{"formula": "CdSnP2", "sg": "I-42d", "case": "with the lattice vectors of CdGeP2", "xc": "hybrid DFT (HSE06)", "computed direct band gap [eV]": 1.660, "measured": "unstrained CdSnP2 (I-42d): band gap = 1.14 eV"}
{"formula": "Au2Tl2I3Br5", "sg": "P1", "xc": "hybrid DFT (HSE06)", "computed direct band gap [eV]": 1.299}
{"formula": "CdMg2SeTe2", "sg": "I-4m2", "xc": "LAK", "computed direct band gap [eV]": 2.271}
{"formula": "ZrS2", "sg": "R-3m", "case": "external pressure of 1 GPa", "xc": "r2SCAN+D3(BJ)", "computed direct band gap [eV]": 1.774}
{"formula": "Ba3Sr4O7", "sg": "Immm", "xc": "r2SCAN+D4", "computed direct band gap [eV]": 2.869}
{"formula": "Rb2ThPbSeS3", "sg": "Pm", "case": "with the lattice vectors of K2ThPbSeS3", "xc": "r2SCAN+SOC", "computed direct band gap [eV]": 2.342}
{"formula": "Pb2SbBr", "sg": "R-3m", "xc": "hybrid DFT (HSE06)", "remark": "doubtful: the gap is so narrow that the bands may be crossed or inverted", "computed direct band gap [eV]": 0.108}
{"formula": "ZrS2Br2", "sg": "C2/m", "xc": "HSE06+D3", "computed direct band gap [eV]": 2.420}
{"formula": "FeSi-type RuSi", "case": "under biaxial strain of -1% in the (111) plane", "xc": "hybrid DFT (HSE06)", "computed direct band gap [eV]": 0.745, "measured": "unstrained RuSi (P213): band gap = 0.26 eV (electrical transport)"}
{"formula": "rock-salt MgSe", "sg": "Fm-3m", "case": "shear strain of +5.4% between the [110] and [001] directions", "xc": "GW (G0W0 from PBE)", "computed direct band gap [eV]": 3.547, "measured": "unstrained MgSe (zinc blende, F-43m): band gap = 4.05 eV (300 K)"}
{"formula": "InGa2P2Sb", "sg": "Imm2", "xc": "DFT (r2SCAN)", "computed direct band gap [eV]": 0.478}
{"formula": "MgGeAs2", "sg": "I-42d", "case": "external pressure of 4.5 GPa", "xc": "hybrid DFT (HSE06)", "computed direct band gap [eV]": 1.719}
{"formula": "RbAsH2", "sg": "Cm", "case": "with the lattice vectors of CsAsH2", "xc": "HSE06@PBE", "computed direct band gap [eV]": 2.287}
{"formula": "SiS2", "sg": "Pnnm", "xc": "hybrid DFT (HSE06)", "computed direct band gap [eV]": 1.835}
{"formula": "K2TaBiO6", "sg": "Fm-3m", "xc": "hybrid DFT (HSE06)", "computed direct band gap [eV]": 2.122}
{"formula": "wurtzite-stannite Cu2ZnSiS4", "case": "+2.25% [001] uniaxial strain", "xc": "RS-DDH", "computed direct band gap [eV]": 2.614, "measured": "unstrained Cu2ZnSiS4 (wurtz-stannite, Pmn21): smallest direct gap = 3.39 eV (single crystal, E perpendicular to c, extrapolated to 0 K, piezoreflectance)"}
{"formula": "HgZn4Te5", "sg": "I-4m2", "case": "+2.4% shear strain between [100] and [001]", "xc": "hybrid DFT (HSE06)", "computed direct band gap [eV]": 1.506, "strain energy [meV atom⁻¹]": 1.604, "shear stress σ_s [GPa]": 0.710}
{"formula": "CsIBr6", "sg": "R-3m", "case": "on the lattice of CsICl6", "xc": "DFT (r2SCAN)", "computed direct band gap [eV]": 1.307}
{"formula": "In4PBi2Sb", "sg": "P-4m2", "xc": "M11", "remark": "doubtful: the run may have ended in a false, metastable or unconverged electronic or spin state", "computed direct band gap [eV]": 1.512}
{"formula": "Al2GeS", "sg": "I-42d", "xc": "WC", "computed direct band gap [eV]": 1.447}
{"formula": "Pb2CdS3", "sg": "Immm", "xc": "DFT (r2SCAN)", "computed direct band gap [eV]": 1.569}
{"formula": "WSTe", "sg": "R3m", "case": "-1.5% biaxial strain in the (0001) plane, other dimensions held", "xc": "r2SCAN+D3(BJ)", "computed direct band gap [eV]": 1.615}
{"formula": "SnSi6C7", "sg": "I-4m2", "xc": "mBJ", "computed direct band gap [eV]": 1.973}
{"formula": "Rb3AuI2", "sg": "Immm", "xc": "hybrid DFT (HSE06)", "computed direct band gap [eV]": 3.919}
{"formula": "Mg2Cd3Se5", "sg": "I-4m2", "case": "under biaxial strain of -0.5% in the (001) plane", "xc": "DFT-PBEsol", "computed direct band gap [eV]": 1.192}
{"formula": "MgZn2S2Te", "sg": "P3m1", "xc": "GW (G0W0 from HSE06)", "computed direct band gap [eV]": 2.011}
{"formula": "MgCu2S2", "sg": "R-3m", "case": "on the lattice of MgCu2Se2", "xc": "WC", "remark": "doubtful: the gap is so narrow that the bands may be crossed or inverted", "computed direct band gap [eV]": 0.106}
{"formula": "AgBSnO4", "sg": "I-4", "xc": "evGW0@PBEsol", "computed direct band gap [eV]": 3.318}
{"formula": "MgZnO2", "sg": "I4_1/amd", "case": "under biaxial strain of -2.25% in the (001) plane", "xc": "hybrid DFT (HSE06)", "computed direct band gap [eV]": 4.874, "measured": "MgZnO2 (alloy, P63mc): band gap = 4.5 eV (film)"}
{"formula": "NaIrTe2", "sg": "P63/mmc", "case": "-0.75% biaxial strain in the (0001) plane", "xc": "hybrid DFT (HSE06)", "computed direct band gap [eV]": 1.393, "strain energy [meV atom⁻¹]": 1.301, "⟨σ_∥⟩ (tension positive) [GPa]": -1.076}
{"formula": "wurtzite BeS", "sg": "P6_3mc", "case": "under biaxial strain of +1% in the (0001) plane", "xc": "GLLB-SC", "computed direct band gap [eV]": 7.058}
{"formula": "γ-InSe", "sg": "R3m", "xc": "TPSSh", "computed direct band gap [eV]": 1.031, "measured": "smallest direct gap = 1.35 eV (rhombohedral)"}